Calculated properties

wolframite nickel tungsten oxide by HSEsol → m_spin(Ni) 1.70 μB; vs observed: ordered moment = 2.25 μB (single crystal, for Ni, single-crystal neutron diffraction)
fluorite-type titanium(II) hydride by r2SCANh → a 4.391 Å; vs observed: a = 4.44 Å (fcc, made by self-propagating combustion synthesis, X-ray diffraction)
dipotassium peroxide (Cmce, No. 64) by LDA → heat of formation -1.34 eV per atom; vs observed: formation enthalpy = -494.1 kJ/mol (298.15 K)
Sn2Na3ClF6 (R-3c, No. 167), geometry optimized with r2SCAN by QSGW → calculated Eg 6.89 eV; vs observed: optical gap = 3.88 eV (UV-vis-NIR diffuse reflectance edge)
TiRh (P4/mmm) by revPBE+D3 → heat of formation -0.77 eV per atom; vs observed: TiRh (phase not stated): formation enthalpy = -143 kJ/mol (calorimetry at 1400 K, high-temperature mixing calorimetry)
La5Si3 (I4/mcm, No. 140) by GGA-PBE → average volume per atom 27.9 A^3/atom; vs observed: volume = 28.05 Å³/atom (diffraction)
tetragonal spinel manganomanganic oxide by B3LYP (remark: in its own antiferromagnetic order) → total magnetic moment per atom 0.00 μB per atom; vs observed: saturation moment per atom = 0.264 μB (body-centred tetragonal, 0 K)
NbNi3 (Pmmn) by vdW-DF-cx → heat of formation -0.33 eV per atom; vs observed: formation enthalpy = -130 kJ/mol (give or take 0.049, by calorimetry)
MgAl2O4 spinel (Fd-3m) by optB86b-vdW → modulus of elasticity in shear (isotropic) 99.1 GPa, isotropic Young's modulus 253 GPa, isotropic Poisson ratio ν 0.276, elastic modulus C11 264 GPa, elastic modulus C12 151 GPa, elastic modulus C13 151 GPa; vs observed: shear modulus = 108.5 GPa (spinel, 298 K, isotropic average), Young's modulus = 272 GPa (spinel, 293 K), Poisson's ratio = 0.26 (spinel, ceramic, Raytran spinel), C11 = 282 GPa (spinel, single crystal, 298 K, adiabatic), C12 = 154 GPa (spinel, 298 K)
chromium monoarsenide (Pnma, No. 62) by GGA-PBEsol → average volume per atom 14.5 A^3/atom; vs observed: volume = 15.57 Å³/atom (diffraction)
antifluorite dipotassium selenide (Fm-3m, No. 225), structure relaxed with r2SCAN+rVV10 by CAM-B3LYP → calculated Eg 5.64 eV
chalcopyrite silver selenogallate by AM05 → elastic modulus C33 68.8 GPa, elastic modulus C44 25.4 GPa, elastic modulus C66 29.5 GPa; vs observed: C33 = 70.7 GPa (inelastic neutron scattering), C44 = 21.2 GPa (inelastic neutron scattering), C66 = 24.7 GPa (inelastic neutron scattering)
fcc iridium (Fm-3m, No. 225) by BLYP → total magnetic moment per atom 0.00 μB per atom
berthierite (FeSb2S4) (Pnma, No. 62) by PBE+D3 → a 11.013 Å, b 3.611 Å, unit-cell edge length c 13.388 Å; vs observed: a = 11.385, b = 3.765, c = 14.147 Å (orthorhombic berthierite, Pnma setting, powder XRD, on the paper's own axes)
Ni2TiAl (Fm-3m) by GGA-PBEsol → total magnetic moment per atom 0.00 μB per atom
spinel manganous ferrite by HSE06+D3 (remark: D3 may have made this false) → calculated minimum direct band gap 1.56 eV